First-principles data

[SOGGA] Sr3Cr2O8 (C2, #5): magnetic moment = 0.15 μB per atom; vs expt.: Sr3Cr2O8 (monoclinic, orbitally ordered, C2/c): saturation moment per atom 0.1515 μB (single crystal, in a saturating field, 1.5 K, pulsed high-field magnetisation)
[r2SCAN] V2Cr3 (I4/mmm, #139), Sn atom occupying a vanadium lattice site (Sn_{V}), 1 in 10: density of states within about 0.4 eV of the Fermi level = 0.870 states/eV per atom
[rVV10] Mo2SSe2Te (Cm, #8), 2D sheet, 3 layers (remark: doubtful): electron affinity = 3.83 eV
[HSE06] Nb2B3 (Cmcm, #63), (001) facet, 6.2 Å film: density of states within about 0.2 eV of the Fermi level = 0.262 states/eV per atom
[r2SCAN] In3Sn (P4/mmm, #123), neutral missing In atom (VIn) (site 1 of 2), 32-atom cell (remark: doubtful): density of states within about 0.4 eV of the Fermi level = 0.472 states/eV per atom
[optPBE-vdW] SrAgIn2 (R-3m, #166): density of states within about 0.2 eV of the Fermi level = 0.474 states/eV per atom, mean Fermi velocity = 5.770 10⁵ m/s, shear modulus (Hill average) = 16.37 GPa, Young's modulus (Hill average) = 42.59 GPa, elastic constant C11 = 72.68 GPa, elastic constant C12 = 26.90 GPa
[vdW-DF-C09] HfTiSSe2Te (Pm, #6): density of states within about 0.4 eV of the Fermi level = 0.289 states/eV per atom
[r2SCAN] Zr6TiVN2 (Cm): density of states within about 0.4 eV of the Fermi level = 0.905 states/eV per atom